First-principles data

Compound  Space group  Case  Functional  Calculated E_gap [eV]  measured
Hf2CSi  Pmmn, #59  at 12 GPa  PBE  0.0  -
Ba3La2S6  I4/mmm, #139  -  r²SCAN  2.6  -
Sr2TiMnO6  P4/mmm, #123  -  TPSS  0.4  -
ordered HgSe0.25Te0.5S0.25  Aem2, #39  -2.25% biaxial strain in the (001) plane  r²SCAN  0.0  -
Cd2TiSnO6  R3, #146  +1.6% biaxial strain in the (0001) plane  HSEsol  3.5  -
Fe2SiO4 spinel  -  +3% biaxial strain in the (001) plane  PBE  0.0  -
ZnSiN2  R3m, #160  -3% biaxial strain in the (0001) plane, other dimensions held  HSE06@PBE  2.3  -
Hf2GeSiO8  I-4  -  HSE06@PBE  6.4  -
Ba2ScNbO6  P4/mmm, #123  -  GW (G0W0 from PBE)  2.0  -
Cs2BaGeI6  P4/mmm, #123  at 1.5 GPa  PBE+D3(BJ)  1.3  -
ordered In0.5Al0.5Sb  P-4m2, #115  +2.4% uniaxial strain along [001]  PBE0  1.8  -
Sc2O2Se  I4/mmm  -  GW (G0W0 from PBE)  2.6  -
NiAs-type MgSe  P6_3/mmc, #194  -  GW (G0W0 from PBEsol)  3.6  MgSe (zinc blende, F-43m): band gap 4.05 eV (300 K)
tetragonal SrTiO3  I4/mcm, #140  +1.5% biaxial strain in the (001) plane, other dimensions held  PBEsol  1.8  unstrained SrTiO3 (perovskite, I4/mcm): band gap 3.26 eV (single crystal, 3 K, optical absorption)
Sr2ZrRuO6  I4/m, #87  +2% biaxial strain in the (001) plane  PBEsol  0.0  -
AuAgSb  P4/nmm  -  PW91  0.0  -